* CuBC4N4 (space group No. 215), +1% biaxial strain in the (110) plane: r²SCAN theoretical smallest direct gap 3.557 eV
* MgZn2O3 (space group No. 164): TPSS theoretical smallest direct gap 1.625 eV [measured: MgZn2O3 (alloy, P63mc): band gap = 3.99 eV (film, optical transmission)]
* P2Se3 (space group P-3m1), on the lattice of As2Se3: PBEsol+D3(BJ) (remark: doubtful: the gap is so narrow that the bands may be crossed or inverted) theoretical smallest direct gap 0.322 eV
* BaSc2Te4O12 (space group No. 2), -3.6% uniaxial strain along [100]: r²SCAN theoretical smallest direct gap 4.005 eV
* Ba2AgSbO6 (space group No. 87), +2.4% uniaxial strain along [001], other dimensions held: r²SCAN theoretical smallest direct gap 1.121 eV
* Ga4AlP2As3 (space group Imm2): HSE12s theoretical smallest direct gap 1.996 eV, median energy of the optical transitions 5.114 eV
* C6H8N8O8 (space group No. 12), at 4.5 GPa: r2SCAN+D3(BJ) theoretical smallest direct gap 1.249 eV
* Cs2AuBi (space group No. 63), -3% biaxial strain in the (100) plane: HSE06 theoretical smallest direct gap 1.480 eV, hole mass (harmonic mean over directions) 1.484 m_e, energy relative to the unstrained cell 7.684 meV/atom, mean in-plane stress, positive in tension -0.930 GPa
* PbSnMgTe3 (space group No. 44), +3% biaxial strain in the (100) plane: SCAN0 theoretical smallest direct gap 1.792 eV
* Xe (space group No. 194), at 1.5 GPa: HSE06+D3 theoretical smallest direct gap 7.498 eV, shear modulus (Hill average) 3.61 GPa, Young's modulus (Hill average) 9.57 GPa, elastic constant C11 14.35 GPa, elastic constant C12 7.75 GPa, elastic constant C13 5.22 GPa [measured: Xe (solid, Fm-3m) at ambient pressure: band gap = 9.3 eV (55 K)]
* Ag3P (space group Pm-3m): WC theoretical smallest direct gap 1.134 eV
* In3Al3P4As2 (space group No. 156), +3% biaxial strain in the (0001) plane: HSE06 theoretical smallest direct gap 1.649 eV, hole mass (harmonic mean over directions) 0.277 m_e
* Cs3RbBr4 (space group Im-3m): HSE06@PBE theoretical smallest direct gap 5.462 eV
* β-InSe, +1% uniaxial strain along [0001]: DD-r2SCANH theoretical smallest direct gap 1.645 eV [measured: InSe (P63/mmc): band gap = 1.34 eV (as the energy of the lowest free exciton, at 17 K, by optical absorption, on a single crystal)]
* Ti4SnS10 (space group No. 12), +1.2% biaxial strain in the (001) plane: HSE06+D3 theoretical smallest direct gap 1.040 eV, energy relative to the unstrained cell 1.212 meV/atom, mean in-plane stress, positive in tension 1.005 GPa
* cubic CaSiO3 perovskite, -4.5% uniaxial strain along [001]: r²SCAN theoretical smallest direct gap 6.139 eV
* CdGaSbS (space group R3m), +1.5% biaxial strain in the (11-20) plane: HSE06 theoretical smallest direct gap 0.664 eV
* Ag2LiSbSe4 (space group I-42m): HSE06 theoretical smallest direct gap 1.127 eV, hole mass (harmonic mean over directions) 0.371 m_e
* C4H6As10 (space group No. 14): r2SCAN+D3(BJ) theoretical smallest direct gap 0.424 eV
* PF3 (space group No. 40), +1.5% biaxial strain in the (100) plane: GW (G0W0@r2SCAN) theoretical smallest direct gap 10.63 eV
* sulvanite-type Cu3NbS4: GW (G0W0@HSE06) theoretical smallest direct gap 3.302 eV
* IrOBr (space group No. 59): HSE06+D3(BJ) theoretical smallest direct gap 1.886 eV
* Zn2GeTe4 (space group No. 121): HSE06 theoretical smallest direct gap 1.687 eV
* BeZnHg3Te5 (space group No. 6), -1% biaxial strain in the (001) plane: HSE06 theoretical smallest direct gap 0.781 eV, energy relative to the unstrained cell 1.176 meV/atom, mean in-plane stress, positive in tension -0.852 GPa
* tetragonal AgGaS2, +3% uniaxial strain along [100], other dimensions held: WC theoretical smallest direct gap 0.884 eV [measured: unstrained AgGaS2 (chalcopyrite, I-42d): band gap = 2.55 eV]
* ordered GeSe0.5Te0.5 (space group No. 31), -1.2% biaxial strain in the (010) plane: B1WC theoretical smallest direct gap 1.046 eV
* LiCa2AgCl6 (space group No. 146), at 2 GPa: r²SCAN theoretical smallest direct gap 4.441 eV
* BiAsTe3 (space group No. 160): HSE06+D3 theoretical smallest direct gap 0.653 eV
* Sb4Se2S3 (space group C2/c): HSE06+D3(BJ) theoretical smallest direct gap 1.036 eV, median energy of the optical transitions 3.938 eV
* Sr2Sn3O8 (space group C2/m): HSE06 theoretical smallest direct gap 4.505 eV
* Cu2GaAlS2Se2 (space group C2): DD-RSH-CAM theoretical smallest direct gap 2.594 eV
* SiNH6F (space group No. 160): r2SCAN+rVV10 theoretical smallest direct gap 5.414 eV